DFT results

## Pd
SevenNet-l3i5 (machine-learned potential) results
volume: 15.5 Å³ per atom
lab value: volume 14.71 Å³/atom (diffraction)